DFT results

## BiCa2Sb2 (No. 71), (100) plane strained biaxially by -1.2%
rev-vdW-DF2 results
remark: without LO-TO splitting
highest-frequency Γ mode without LO–TO splitting: 186 cm-1

## PtPdIn (C2/m)
PET-OMAD-S (machine-learned potential) results
remark: without LO-TO splitting
highest-frequency Γ mode without LO–TO splitting: 189 cm-1

## NaZr2PTe2 (R-3m), on the lattice of NaZr2AsTe2
MACE-MPA-0 (machine-learned potential) results
remark: without LO-TO splitting
highest-frequency Γ mode without LO–TO splitting: 297 cm-1

## HgMgTe2 (No. 115)
PET-OMat-S+D3(BJ) (machine-learned potential) results
remark: without LO-TO splitting
highest-frequency Γ mode without LO–TO splitting: 253 cm-1

## BaZnSi (P63/mmc)
HISS results
remark: without LO-TO splitting
highest-frequency Γ mode without LO–TO splitting: 271 cm-1

## Al2Ga2P3Sb (No. 156)
HSE06 results
remark: without LO-TO splitting
highest-frequency Γ mode without LO–TO splitting: 441 cm-1

## In6Sb3Te2Se (No. 12)
HSE06 results
remark: without LO-TO splitting
highest-frequency Γ mode without LO–TO splitting: 147 cm-1

## Ca2MgF6 (No. 162)
r2SCAN results
remark: without LO-TO splitting
highest-frequency Γ mode without LO–TO splitting: 438 cm-1

## Cs4RbCuO2Te (P4/mmm)
HSE06 results
remark: without LO-TO splitting
highest-frequency Γ mode without LO–TO splitting: 603 cm-1

## PdNiGe (P4/nmm), -0.75% biaxial strain in the (110) plane
PBEsol results
remark: without LO-TO splitting
highest-frequency Γ mode without LO–TO splitting: 308 cm-1

## MgSrO2 (No. 152)
r2SCAN results
remark: without LO-TO splitting
highest-frequency Γ mode without LO–TO splitting: 660 cm-1

## AgSO3 (No. 11)
HSE06 results
remark: doubtful: this method may have relaxed the cell to another structure than the given one; without LO-TO splitting
highest-frequency Γ mode without LO–TO splitting: 1151 cm-1

## RhFeSi2 (No. 123)
r2SCAN results
remark: without LO-TO splitting
highest-frequency Γ mode without LO–TO splitting: 318 cm-1

## Pd5Mg (No. 65), at a pressure of 4.5 GPa
HSE06 results
remark: without LO-TO splitting
highest-frequency Γ mode without LO–TO splitting: 268 cm-1

## V3Ti2C4 (No. 12)
PET-OMAD-S (machine-learned potential) results
remark: without LO-TO splitting
highest-frequency Γ mode without LO–TO splitting: 736 cm-1

## HfTi2Hg3 (P4/mmm)
PET-OMat-S (machine-learned potential) results
remark: without LO-TO splitting
highest-frequency Γ mode without LO–TO splitting: 190 cm-1

## AuBaO2 (No. 194), [0001]–[11-20] shear strain: +2.25%
PBEsol results
remark: without LO-TO splitting
highest-frequency Γ mode without LO–TO splitting: 692 cm-1

## NaInZrSe3 (P21/m), on the lattice of AgInZrSe3
PET-OMat-S (machine-learned potential) results
remark: without LO-TO splitting
highest-frequency Γ mode without LO–TO splitting: 297 cm-1

## Zr2LuN3 (No. 164)
PBEsol results
remark: without LO-TO splitting
highest-frequency Γ mode without LO–TO splitting: 526 cm-1

## ZnNiY2Si2 (No. 25)
PBEsol results
remark: without LO-TO splitting
highest-frequency Γ mode without LO–TO splitting: 377 cm-1

## C2Ge7Si3 (No. 156)
PET-OMat-S (machine-learned potential) results
remark: without LO-TO splitting
highest-frequency Γ mode without LO–TO splitting: 616 cm-1

## TaNbMo3 (R3m)
MACE-MPA-0 (machine-learned potential) results
remark: without LO-TO splitting
highest-frequency Γ mode without LO–TO splitting: 230 cm-1

## SnSi5 (No. 119)
WC results
remark: without LO-TO splitting
highest-frequency Γ mode without LO–TO splitting: 483 cm-1

## Ge2P2Te5 (No. 164)
rVV10 results
remark: without LO-TO splitting
highest-frequency Γ mode without LO–TO splitting: 243 cm-1

## Sn2Nb3Ta (No. 38)
PBEsol results
remark: without LO-TO splitting
highest-frequency Γ mode without LO–TO splitting: 216 cm-1

## Sr2H2BrI (No. 99)
LDA results
remark: without LO-TO splitting
highest-frequency Γ mode without LO–TO splitting: 922 cm-1

## CdRbCl3 (No. 194), (10-10) plane strained biaxially by +1.5%
PBEsol results
remark: without LO-TO splitting
highest-frequency Γ mode without LO–TO splitting: 254 cm-1

## Pb2ZnSn3S6 (C2/m)
SevenNet-l3i5 (machine-learned potential) results
remark: without LO-TO splitting
highest-frequency Γ mode without LO–TO splitting: 320 cm-1

## B1 ZrC
r2SCAN results
remark: without LO-TO splitting
highest-frequency Γ mode without LO–TO splitting: 405 cm-1
lab value: zone-centre TO phonon = 13 THz (zone-centre optical mode, TO and LO not distinguished)

## Fe4Y2Si3Ge (No. 38), (001) plane strained biaxially by -1.2%
r2SCAN results
remark: without LO-TO splitting
highest-frequency Γ mode without LO–TO splitting: 441 cm-1

## NbTe2Br2 (No. 2)
r2SCAN+D3(BJ) results
remark: without LO-TO splitting
highest-frequency Γ mode without LO–TO splitting: 267 cm-1

## Ga2ZnSe4 (No. 111)
PBEsol results
remark: without LO-TO splitting
highest-frequency Γ mode without LO–TO splitting: 268 cm-1
lab value: Ga2ZnSe4 (alloy, I-42m): highest zone-centre phonon = 265.3 cm⁻¹ (Raman)